First-principles data

Compound; Space group; System; Functional; Computed band-gap energy [eV]; experiment
ε-InSe; P-6m2; sheet, 2 layers; PBE+D3; 0.94; InSe (P-6m2): optical gap 1.9 eV (film, 2 layers, 300 K, photoluminescence)
Zr₃S₂Se₂Te₂; C2, no. 5; -; r2SCAN+D3(BJ); 0.37; -
(112̄0) wurtzite GaN surface; -; 11.1 Å thick; PBE0@PBE; 3.78; bulk GaN (P63mc): band gap 3.5 eV (bulk)
IrBr3; C2/m; sheet, 2 layers; HSE06@PBE; 2.92; -
GeSi₅; C2/m, no. 12; -; r2SCANh; 1.15; -
(0001) Mo₂P₂O surface; R3̄m, no. 166; 6.2 Å thick; DFT-PBE; 0.00; -
(112̄0) InGaPAs surface; R3m, no. 160; 4.1 Å thick; HSE06@PBE; 2.39; -
ZrMo2N3; Cmc21; -; DFT-r2SCAN; 0.00; -
NiAl6; R-3m; -; DFT-r2SCAN; 0.00; -
SnGeS₄; I4₁/a, no. 88; -; rev-vdW-DF2; 0.72; -
(001) Si-I surface; -; H-terminated 20.5 Å slab; HSE06@PBE; 1.46; bulk Si (diamond structure, Fd-3m): band gap 1.1 eV (0 K)
ZrO₂; -; (001) surface slab, roughly 8 Å in thickness, outermost Zr sites occupied by Ge; HSE06@PBE; 4.41; -